CRe2SiY (No. 63), +0.5% uniaxial deformation along [001] by GGA-PBEsol => V/N 15.3 A^3/atom
wurtzite zinc telluride (No. 186), under biaxial strain of +1% in the (0001) plane by GGA-PBE => V/N 30.0 A^3/atom; vs expt.: unstrained ZnTe (P63mc): volume 27.59 Å³/atom (diffraction)
AlInO6ScY (No. 146), +3% uniaxial deformation along [1-100] by GGA-PBE => V/N 12.2 A^3/atom
Mo4SSe7 (P3m1) by GFN1-xTB (tight binding) (remark: doubtful: it relaxed to a cell whose proportions differ from the given one's by over 8%) => V/N 20.0 A^3/atom
wurtzite magnesium telluride (No. 186) by GGA-PBE => V/N 34.5 A^3/atom; vs expt.: volume 32.42 Å³/atom (diffraction)
MgCoAu (Amm2) by GGA-PBE => V/N 15.8 A^3/atom
C15 Bi2K by GGA-PBE => V/N 36.9 A^3/atom
MnSnNP (P3m1), +1% uniaxial strain along [1-100] by GGA-PBEsol => V/N 16.1 A^3/atom